C7H5O2I (P21): calculated and measured properties

### Volume
| source | value | notes |
|---|---|---|
| experiment | 11.98 Å³/atom | 153 K, diffraction |
| HSE06+D3 | 12.06 Å³/atom | calculated |
| r2SCAN+rVV10 | 11.54 Å³/atom | calculated |
| HSE06+D3(BJ) | 11.73 Å³/atom | calculated |
| r2SCAN+D3(BJ) | 11.69 Å³/atom | calculated |
| PET-MAD-S 1.6+D3(BJ) (machine-learned potential) | 11.72 Å³/atom | calculated |
| PET-OMat-S+D3(BJ) (machine-learned potential) | 11.52 Å³/atom | calculated |
| r2SCAN+rVV10+SOC | 11.54 Å³/atom | calculated |
| rVV10 | 11.68 Å³/atom | calculated |